Simulation summary

PBEsol run on Bi2 La1 Pd1 (space group C2/m, No. 12), Sn_{Bi} center (4-fold site), 1 of 16 replaced finished: substitution energy = -0.26 eV
r2SCAN run on CrNi5 (space group P4/mmm) finished: formation energy = 0.08 eV per atom
MACE-MPA-0+D3(BJ) (machine-learned potential) run on Bi2 Sb2 Se1 Te5 (space group C2/m, No. 12), Pb_{Bi} center, 1 of 6 replaced finished: substitution energy = -0.07 eV
HSE06 run on B2 Hf2 In1 (space group Cmmm, No. 65) finished: density of states within about 0.2 eV of the Fermi level = 0.253 states/eV per atom
PET-MAD-S 1.6 (machine-learned potential) run on hcp aluminium, Au_{Al} center, 1 of 36 replaced finished: substitution energy = -0.50 eV
PET-OMat-S (machine-learned potential) run on B2 VRu (space group Pm3̄m, No. 221), (110)-oriented surface, 10.5 Å thick layer finished: surface energy = 2.19 J/m²
r2SCAN run on C10 Hf1 Nb4 Ta4 Ti1 (space group P2/m, No. 10) finished: volume = 11.2 Å³ per atom
HSE12s run on Cr3Si-type V₃Pt, Sn_{Pt} center, 1 of 8 replaced finished: density of states within about 0.4 eV of the Fermi level = 0.657 states/eV per atom
r2SCAN+rVV10 run on As2 Ni2 O8 Sr1 (space group R3̄, No. 148) finished: largest spin moment on one atom = 1.687 μB
r2SCAN+D4 run on Al2 Mg2 Se3 Te2 (space group P3̄m1, No. 164), two-dimensional structure, thickness of 2 layers finished: electron effective mass = 0.27 electron masses
r2SCAN+rVV10 run on As1 Ni1 P1 Zr2 (space group P6₃/mmc, No. 194), (112̄0)-oriented surface, 3.8 Å thick layer finished: work function = 4.18 eV
PBEsol+DMFT run on melilite-type Ba₂CoSi₂O₇ finished: largest lasting moment of a d shell in the paramagnet = 2.881 μB, largest instantaneous moment of a d shell = 2.902 μB
MACE-MPA-0 (machine-learned potential) run on HfPTe (space group Immm) finished: lowest optical phonon at the zone centre (negative if imaginary) = 63.48 cm⁻¹
rVV10 run on Cl4 Hg1 Ti2 (space group C2/m, No. 12) finished: formation energy = -1.42 eV per atom
HSE06 run on barium divanadate (space group C2/m, No. 12) finished: calculated band gap = 5.01 eV; vs lab value: Ba2V2O7 (P-1): band gap = 3.09 eV (powder, UV-visible absorption edge)
HISS run on As3 B1 Ga2 (space group I4̄m2, No. 119), (100)-oriented surface, 7.5 Å thick layer finished: ionization energy = 5.24 eV
HSE06 run on C1 Ge5 Si4 (space group R3m, No. 160), (112̄0)-oriented surface, 5.7 Å thick layer finished: density of states within about 0.2 eV of the Fermi level = 0.178 states/eV per atom
PBEsol run on Ag1 Cs1 Se4 (space group P2₁2₁2₁, No. 19), (100)-oriented surface, 8.6 Å thick layer finished: surface energy = 0.29 J/m²
PBEsol run on Fe1 Pd3 (space group P6₃/mmc, No. 194) finished: lattice constant a = 5.438 Å, lattice constant c = 4.376 Å
r2SCAN run on Ca3 Ni8 Y1 (space group Cm, No. 8) finished: density of states within about 0.4 eV of the Fermi level = 0.802 states/eV per atom
r2SCAN run on Ag1 Bi1 Ca1 (space group P6₃mc, No. 186), (101̄0)-oriented surface, 16.7 Å thick layer finished: surface energy = 0.83 J/m²
HSE06 run on zinc metatitanate (space group P1̄, No. 2), (110)-oriented surface, 11.7 Å thick layer finished: ionization energy = 7.10 eV
r2SCAN run on Sr2FeNbO6 (space group P21/c) (remark: not the ground state) finished: formation energy = -2.87 eV per atom
PBEsol run on Sb1 Zr2 (space group I4/mmm, No. 139), neutral V_{Zr} center (5-fold site), 30-site supercell, μ_Zr at the Zr-rich limit finished: formation energy = 2.14 eV